Simulation summary

Calculations on CdHgMgS3 (space group #156) with DFT-PBEsol yield a min. optical phonon freq. at Γ (imag. as negative) of 29.37 cm-1.

Calculations on AlAsIn2Sb2 (space group #156) (biaxially strained by +2.4% in the (0001) plane) with DFT-r2SCAN yield a min. optical phonon freq. at Γ (imag. as negative) of 34.60 cm-1.

Calculations on wurtzite ZnS (space group P63mc) (+2.4% biaxial strain in the (0001) plane, other dimensions held) with DFT-PBE yield a min. optical phonon freq. at Γ (imag. as negative) of 71.20 cm-1 and an ε∞ (isotropic average) of 5.888. As measured, unstrained ZnS (zincblende, F-43m) has an electronic permittivity of 5.105 (polycrystal, CVD multispectral grade, high-frequency limit).

With DFT-r2SCAN, we obtain for strontium peroxide (space group #139) (in the SrN2 lattice) a min. optical phonon freq. at Γ (imag. as negative) of -192.2 cm-1.

Calculations on L12 AuCu3 (+1% axial strain in the [001] direction) with DFT-r2SCAN yield a min. optical phonon freq. at Γ (imag. as negative) of 119.9 cm-1.

With PET-OMAD-S (machine-learned potential), we obtain for α-molybdenum disilicide (space group #139) (under an applied pressure of 6 GPa) a min. optical phonon freq. at Γ (imag. as negative) of 290.6 cm-1.

With MACE-MPA-0 (machine-learned potential), we obtain for BiO3Ru (space group #161) a min. optical phonon freq. at Γ (imag. as negative) of 89.59 cm-1.

Calculations on Al3CuLa (space group #107) with DFT-PBE yield a min. optical phonon freq. at Γ (imag. as negative) of 104.6 cm-1.

Calculations on AuGa2InSb4 (space group #25) with PET-OMat-S (machine-learned potential) yield a min. optical phonon freq. at Γ (imag. as negative) of 26.60 cm-1.

With DFT-r2SCAN, we obtain for Sr2PdO3 (space group Immm) a min. optical phonon freq. at Γ (imag. as negative) of -90.33 cm-1.

Calculations on AgAs3Cu4S4 (space group #6) with PET-OMAD-S (machine-learned potential) yield a min. optical phonon freq. at Γ (imag. as negative) of 30.62 cm-1.

With DFT-PBEsol, we obtain for lutetium tantalate (space group #115) a min. optical phonon freq. at Γ (imag. as negative) of -151.2 cm-1, an ε∞ (isotropic average) of 5.984, a directionally averaged long-wavelength refractive index of 2.446 and a refractive index difference ne − no of -0.267. In experiments on LuTaO4 (M'-type fergusonite, P2/a, P2/c), the electronic permittivity is 4.18 (ceramic, 300 K, infrared reflectivity fit).

With PET-OMat-S (machine-learned potential), we obtain for ordered CuMnP0.5As0.5 (space group #99) a min. optical phonon freq. at Γ (imag. as negative) of 82.61 cm-1.

With SevenNet-0 (machine-learned potential), we obtain for K2NbO6Sb (space group #123) a min. optical phonon freq. at Γ (imag. as negative) of -174.7 cm-1.

Calculations on Al3AsPSb (space group #156) (under an applied pressure of 8 GPa) with PET-MAD-S 1.6 (machine-learned potential) yield a min. optical phonon freq. at Γ (imag. as negative) of 49.42 cm-1.

Calculations on H2KO3PS (space group #8) (+1% (010) biaxial strain, out-of-plane dimension fixed) with DFT-PBEsol yield a min. optical phonon freq. at Γ (imag. as negative) of 77.16 cm-1, an ε∞ (isotropic average) of 2.763 and a directionally averaged long-wavelength refractive index of 1.662.